DFT results

Task: estimate the rVV10 result for A15 Ti3Ir (space group Pm-3n).
Answer: magnetic moment per atom 0.00 μB/atom

Task: estimate the revPBE+D3 result for Bi2Hg3S2Cl8 (space group C2/m, monoclinic).
Answer: heat of formation -0.83 eV/atom

Q: What does r2SCANh give for LiGdF4 (space group I41/a)?
A: The elastic stiffness constant C33 is 164 GPa, the elastic stiffness constant C44 is 39.3 GPa and the elastic stiffness constant C66 is 25.5 GPa.

Task: estimate the r2SCAN result for wadeite-type potassium tetrasilicate.
Answer: cell volume per atom 12.0 Å³ per atom
Experiment gives it a volume of 12.00 Å³/atom (diffraction).